{"formula": "Fe2Au6Cu", "sg": "C2/m, #12", "xc": "r²SCAN", "magnetic moment [μB/atom]": 0.8}
{"formula": "SbNS2Cl6", "sg": "Immm, #71", "case": "at 2 gigapascals", "xc": "HSE06+D3", "calculated direct gap Eg,dir [eV]": 2.653}
{"formula": "RbPuCO5", "sg": "P63/mmc", "xc": "MACE-MPA-0 (machine-learned potential)", "bulk modulus [GPa]": 34}
{"formula": "MgP2O6", "sg": "P-31m, #162", "xc": "GGA-PBEsol", "average electron effective mass [m_e]": 0.45}
{"formula": "CaPbGe2O6", "sg": "Fm-3m, #225", "xc": "MACE-MPA-0 (machine-learned potential)", "G_VRH [GPa]": 99.52, "polycrystalline Young's modulus (Hill) [GPa]": 250.4, "C11 [GPa]": 257.5, "C12 [GPa]": 130.3, "C44 [GPa]": 134.4, "ν_VRH": 0.258}
{"formula": "HfSn2Se6", "sg": "R-3", "xc": "r²SCAN+rVV10", "calculated electronic band gap [eV]": 0.6}
{"formula": "InAl5P2As4", "sg": "P3m1, #156", "case": "at 1 gigapascals", "xc": "HSE06", "calculated electronic band gap [eV]": 1.3}
{"formula": "SrMoS4", "sg": "I41/amd", "case": "+4.5% biaxial strain in the (001) plane", "xc": "PET-OMat-S+D3(BJ) (machine-learned potential)", "strain energy [meV atom⁻¹]": 17.80, "average in-plane stress (σxx + σyy)/2 (tensile > 0) [GPa]": 1.946}
{"formula": "ScPt5As", "sg": "P4/mmm, #123", "xc": "GGA-PBEsol", "bulk modulus [GPa]": 215}
{"formula": "BaAl", "sg": "P-1, #2", "xc": "HSE06", "mean atomic volume [Å³ per atom]": 36}
{"formula": "TiSiP", "sg": "P4/nmm, #129", "xc": "HSE06", "mean atomic volume [Å³ per atom]": 14}
{"formula": "MnFeCo2Ni4", "sg": "Pmm2, #25", "xc": "r²SCAN", "formation energy per atom [eV/atom]": -0.1}
{"formula": "CoCu3", "sg": "Pm-3m", "case": "spins parallel", "xc": "WC", "magnetic moment [μB/atom]": 0.3}
{"formula": "Ru4NiAl5", "sg": "C2/m, #12", "xc": "r²SCAN", "unit cell dimension a [Å]": 12.57, "unit-cell edge length b [Å]": 4.188, "lattice constant c [Å]": 5.122, "density ρ [g/cc]": 7.655, "nearest-neighbor distance averaged over all atoms [Å]": 2.534, "β (conventional cell) [°]": 105.9}
{"formula": "Rb3CrS4", "sg": "I-43m", "xc": "GGA-PBEsol", "formation energy per atom [eV/atom]": -0.9}
{"formula": "NbV4Ni", "sg": "F-43m, #216", "xc": "r²SCAN", "electronic DOS in a window of about ±0.2 eV centered on the Fermi energy [states/eV per atom]": 1.360}
{"formula": "WMoO6", "sg": "R3m, #160", "case": "biaxially strained by -0.5% in the (0001) plane", "xc": "LDA", "calculated direct gap Eg,dir [eV]": 2.064}
{"formula": "RbReO4", "sg": "I4_1/a, #88", "case": "(100) plane strained biaxially by +3%, remaining dimensions unchanged", "xc": "PBEsol0", "calculated direct gap Eg,dir [eV]": 6.473}
{"formula": "HfNbS4", "sg": "P-3m1", "xc": "rVV10", "minimum optical phonon frequency ω_min at the Γ point (imaginary modes negative) [cm⁻¹]": 19.07}
{"formula": "Cu2CaGeS2Te2", "sg": "P1, #1", "xc": "SevenNet-l3i5 (machine-learned potential)", "remark": "without LO-TO splitting", "highest phonon wavenumber at q = 0 (without LO–TO splitting) [cm⁻¹]": 317}
{"formula": "C14H24CoN2O15P4", "sg": "C2/c, #15", "xc": "SCAN0", "remark": "doubtful: the run may have ended in a false, metastable or unconverged electronic or spin state", "magnetic moment [μB/atom]": 0.0}
{"formula": "W2Pt4Ni3", "sg": "C2/m, #12", "case": "uniaxially strained by +1.2% along [100]", "xc": "r²SCAN", "mean atomic volume [Å³ per atom]": 14}
{"formula": "Cu2CdSnTe4", "sg": "I-42m", "case": "+2% uniaxial strain along [110]", "xc": "vdW-DF2", "mean atomic volume [Å³ per atom]": 35}
{"formula": "BaCa2MgSi2O8", "sg": "P-3m1, #164", "xc": "WC", "remark": "doubtful: it includes the strain energy of another functional's geometry", "formation energy per atom [eV/atom]": -3.0}
{"formula": "Cd2Al3GaTe8", "sg": "C2", "xc": "GGA-PBEsol", "average electron effective mass [m_e]": 0.39}
{"formula": "FeZn6Ga6", "sg": "C2/m", "xc": "LDA", "remark": "doubtful: it includes the strain energy of another functional's geometry", "formation energy per atom [eV/atom]": 0.0}
{"formula": "CrPd12", "sg": "Im-3", "xc": "GGA-PBEsol", "remark": "not the ground state", "magnetic moment [μB/atom]": 0.1}
{"formula": "Ba2SrI6", "sg": "P-62m", "xc": "r²SCAN", "formation energy per atom [eV/atom]": -2.2}
{"formula": "In2GaPBi2", "sg": "I-4m2, #119", "case": "constrained to the In2GaPSb2 lattice", "xc": "LDA", "G_VRH [GPa]": 22.82, "polycrystalline Young's modulus (Hill) [GPa]": 61.26, "C11 [GPa]": 98.42, "C12 [GPa]": 42.58, "C13 [GPa]": 54.03, "C33 [GPa]": 85.34}
{"formula": "Ru2Al3", "sg": "I4/mmm, #139", "case": "at 7.5 gigapascals", "xc": "HSE03", "calculated electronic band gap [eV]": 0.0}
{"formula": "BeHgZn3Se5", "sg": "C2, #5", "case": "Imm2 configuration, 20% heteroatomic pairs", "xc": "HSE06", "mean atomic volume [Å³ per atom]": 23}
{"formula": "CoPd3", "sg": "Cmmm, #65", "xc": "LDA+SOC", "electronic DOS in a window of about ±0.2 eV centered on the Fermi energy [states/eV per atom]": 1.464, "maximum local spin moment [μ_B]": 1.971, "largest absolute orbital contribution to an atom's magnetic moment [μ_B]": 0.127, "measured": "CoPd3 (alloy, Fm-3m): ordered moment = 2 μB (for Co, neutron diffuse scattering)"}